ordered MgSe0.75Te0.25 [Cm]; DFT (PBEsol); shortest interatomic contact 2.555 Å
InGaAsBi [R3m], (11-20) slab, 11.0-Å-thick slab; HSE06+D4; VBM depth below vacuum 4.67 eV
hcp platinum [P63/mmc], (11-20) slab, 8.3-Å-thick slab; DFT (PBE); mean distance to the closest neighbouring atom 2.633 Å; slab thickness d between the centres of the outermost atoms 6.591 Å; shortest interatomic contact 2.620 Å
Th3B2C3 [P2/m], S_B center, on 1 of 8 sublattice sites; DFT (PBEsol); DOS within ~0.4 eV of EF 0.350 states/eV per atom
BiAsSeTe2 [R3m], sheet, 2 layers; DFT-LDA (remark: doubtful); VBM depth below vacuum 5.19 eV
Na4H3F [P4/mmm]; DFT (PBEsol); V/N 13.4 Å³/atom
Heusler Co2FeGe [Fm-3m]; revPBE; total magnetic moment per atom 1.38 μ_B/atom [experimental value: saturation moment per atom 1.48 μB (Heusler)]
MnTe [P63/mmc]; DFT (PBEsol) (remark: not the ground state); V/N 20.8 Å³/atom [experimental value: MnTe (Fm-3m): volume 26.73 Å³/atom (diffraction)]
MgGaAlO4 [Imma], Na_Mg center, on 1 of 4 sublattice sites; PET-OMat-S (machine-learned potential); ΔE_sub 4.45 eV
niobium monophosphide [I41md], (110) slab, 5.8-Å-thick slab; DFT (PBEsol); work function Φ 3.86 eV
ordered AlP0.4As0.6 [Cm]; DFT (PBEsol) (remark: doubtful); average electron effective mass 0.31 m_0
RhCo [P-6m2], Ru substituting for Co, 1 in 18; DFT (PBEsol); DOS within ~0.4 eV of EF 1.252 states/eV per atom; spin polarization near the Fermi level -4.88 %; total spin magnetic moment of the cell 38.55 Bohr magnetons; maximum local spin moment 1.951 Bohr magnetons
InTe [Fm-3m], neutral Te vacancy, 32-atom cell, Te-rich; DFT (PBEsol); energy of formation 1.48 eV
BiInI2Br4 [P1], freestanding sheet, thickness 1 layer; PBE0@PBE; calculated band-gap energy 3.79 eV
Ni2AsBi [P-6m2]; DFT (PBEsol) (remark: without LO-TO splitting); highest Γ-point phonon frequency 268 cm^-1
fluorite-type PtAl2 [Fm-3m], (110) surface, 16.8 Å film; PET-MAD-S 1.6 (machine-learned potential); surface formation energy 1.43 J/m²